At the HSE06 level, CrSe2 in Cmcm shows a calculated band gap of 0.00 eV. Experimentally, CrSe2 (1H (trigonal prismatic) monolayer, P63/mmc) has a band gap of 0.75 eV (monolayer, film, nanostructure, scanning tunneling spectroscopy).
According to r2SCAN+SOC, Fe2YGeSi in I4mm ((001) in-plane biaxial strain of +0.75%) has a calculated band gap of 0.00 eV.